Simulation summary

rev-vdW-DF2 gives beta-ZrNI a direction-averaged hole mass m_h (harmonic mean) of 0.669 m_0. HSE06@PBE predicts that Y2TaNbO8 (space group C222) (at 3 GPa) has a computed smallest direct gap of 4.055 eV. GGA-PBE predicts that Ba2RuTaO6 (space group P4/mmm) (+2% biaxial strain in the (001) plane) has an average DOS within approximately ±0.2 eV of the Fermi level of 0.287 states/eV per atom, a spin polarisation of the electronic states near the Fermi level of -46.69 %, a maximum local spin moment of 0.914 μ_B, an energy difference ΔE with respect to the unstrained lattice of 11.03 meV per atom and a ⟨σ_∥⟩ (tension positive) of 6.554 GPa. GGA-PBEsol gives K2MgH4 (space group I4/mmm) an a-axis lattice constant of 3.992 Å, a unit-cell parameter c of 13.42 Å, a calculated density of 1.655 g/cc, a ⟨d_NN⟩ of 2.220 Å, a shortest H–neighbor distance in the first coordination shell of 1.996 Å and a longest H bond length in the first coordination shell of 1.999 Å. As measured, K2MgH4 (I4/mmm) has a = 4.036, c = 13.592 Å (diffraction). GGA-PBEsol predicts that Ni6CuAl (space group P4/mmm) has a volume per atom of 10.7 A^3/atom. rSCAN predicts that GeSiCSn (space group Pmn2_1) (+1.5% uniaxial strain along [100]) has an average DOS within approximately ±0.2 eV of the Fermi level of 0.264 states/eV per atom. DFT-LDA gives Si2GeO6 (space group C222) (+2% biaxial strain in the (001) plane) an a-axis lattice constant of 5.213 Å, a lattice parameter b of 9.163 Å, a unit-cell parameter c of 5.501 Å, a calculated density of 2.841 g/cc, a ⟨d_NN⟩ of 1.626 Å and a shortest Si–neighbor distance in the first coordination shell of 1.612 Å. GGA-PBE predicts that MnCd3 (space group P4/mmm) (+0.75% shear strain between [100] and [001]) has an average DOS within approximately ±0.4 eV of the Fermi level of 0.519 states/eV per atom, a maximum local spin moment of 3.691 μ_B, an energy difference ΔE with respect to the unstrained lattice of 0.120 meV per atom and a shear component of the stress tensor of 0.253 GPa.